DFT results

Compound, Symmetry, Case, lab value, Functional, Remark, Result
tetragonal Au₃Mg₄, "I4/mmm, #139", -, -, DFT-r2SCAN, -, lattice constant a 3.535 Å; lattice constant c 20.72 Å; density 8.828 g/cm³; mean distance to the nearest neighbour 2.778 Å; shortest distance from Au to its first shell of neighbours 2.716 Å; longest distance from Au to its first shell of neighbours 3.535 Å
21R-SiC, R3m, at 6 GPa, SiC (P3m1) at ambient pressure: volume = 10.34 Å³/atom (diffraction), GFN1-xTB (tight binding), -, volume 11.0 Å³/atom
orthorhombic In₂Al₃PAs₄, "Imm2, #44", -, -, DFT-HSE06, -, calculated smallest direct gap 1.929 eV
monoclinic Sr₆LiMgIn₄, "C2/m, #12", -0.5% uniaxial deformation along [100], -, PET-OMAD-S (machine-learned potential), -, volume 32.8 Å³/atom
Ca2SO, Pmma, -, -, MACE-MPA-0 (machine-learned potential), -, shear modulus (Hill average) 31.18 GPa; Young's modulus (Hill average) 80.18 GPa; Poisson's ratio (Hill average) 0.286; longitudinal speed of sound in a polycrystal 6.025 km/s; transverse speed of sound in a polycrystal 3.300 km/s; elastic Debye temperature 413.5 K
hexagonal Mo₄AuGeC₂, "P-6m2, #187", -, -, DFT-PBEsol, -, volume 13.4 Å³/atom
YUO4, P4/mmm, "+2.4% biaxial strain in the (001) plane, other dimensions held", -, PBEsol+U+SOC, -, magnetic moment 0.12 μB/atom
monoclinic Sn₄O₅, "C2/m, #12", -, -, SevenNet-l3i5 (machine-learned potential), -, volume 16.2 Å³/atom
cubic Rb₂LiScH₆, "Fm-3m, #225", -, -, DFT-r2SCAN, without LO-TO splitting, highest zone-center phonon 1345 cm-1
Hf3VCo4, P4/mmm, -, -, DFT-PBEsol, -, longitudinal speed of sound in a polycrystal 4.370 km/s; transverse speed of sound in a polycrystal 2.016 km/s; elastic Debye temperature 278.6 K
tetragonal TaMnPd₆, "P4/mmm, #123", at 15 GPa, -, DFT-PBEsol, -, density of states within about 0.2 eV of the Fermi level 0.314 states/eV per atom; spin polarisation near the Fermi level 30.89 %; largest spin moment on one atom 3.846 μB; magnetocrystalline anisotropy (positive for an easy axis) -0.002 meV/atom; magnetocrystalline anisotropy per volume (positive for an easy axis) -0.027 MJ/m³; orbital moment of the most magnetic element 0.020 μB
VMoAlGe3, Cm, on the lattice of VMoSiGe3, -, DFT-PBEsol, -, density of states within about 0.4 eV of the Fermi level 0.504 states/eV per atom
rhombohedral ScInTe₂, "R-3m, #166", -, -, DFT-HSE06, -, volume 31.0 Å³/atom
trigonal Mg₃Zn₃Se₄Te₂, "P3m1, #156", -, -, PET-OMAD-S (machine-learned potential), -, formation energy -0.83 eV/atom
cubic PdTe (palladium monotelluride), "Fm-3m, #225", (001)-plane biaxial strain: +0.5%, -, PET-OMat-S (machine-learned potential), without LO-TO splitting, highest zone-center phonon 132 cm-1
tetragonal Rb₃NiO₂, "P4₂/mnm, #136", +1.5% uniaxial deformation along [110], -, DFT-PBEsol, -, volume 23.6 Å³/atom
tetragonal Ti₄N₅, "I4/m, #87", shear strain of +3.6% between the [110] and [001] directions, -, DFT-r2SCAN, -, mean distance to the nearest neighbour 2.042 Å; shortest distance from N to its first shell of neighbours 2.040 Å; longest distance from N to its first shell of neighbours 2.208 Å
tetragonal La₄SnPbGe₄, "P4/m, #83", -, -, DFT-r2SCAN, -, volume 26.9 Å³/atom
3R-TaS2, R3m, +1% biaxial strain in the (0001) plane, -, DFT (LDA), -, "density of states within about 0.2 eV of the Fermi level 0.785 states/eV per atom; mean Fermi velocity 2.755 10⁵ m/s; energy relative to the unstrained cell 2.786 meV/atom; mean in-plane stress, positive in tension 2.684 GPa"
trigonal Hf₃SSeTe₄, "P3m1, #156", (0001)-plane biaxial strain: +1.6%, -, rev-vdW-DF2, -, calculated band gap 0.00 eV
tetragonal LaMo₂Si₂C, "P4/mmm, #123", -, -, vdW-DF2, -, calculated band gap 0.00 eV
NbAs, I41md, -0.75% uniaxial strain along [110], -, HSEsol, -, "energy relative to the unstrained cell 1.118 meV/atom; uniaxial stress, positive in tension -2.910 GPa"
tetragonal Pb₄CdTe₅, "I4/mmm, #139", (001)-plane biaxial strain: +1%, -, DFT-HSE06, -, calculated band gap 0.66 eV
Pd3S, Cmcm, -, -, DFT-r2SCAN, -, longest distance from Pd to its first shell of neighbours 2.395 Å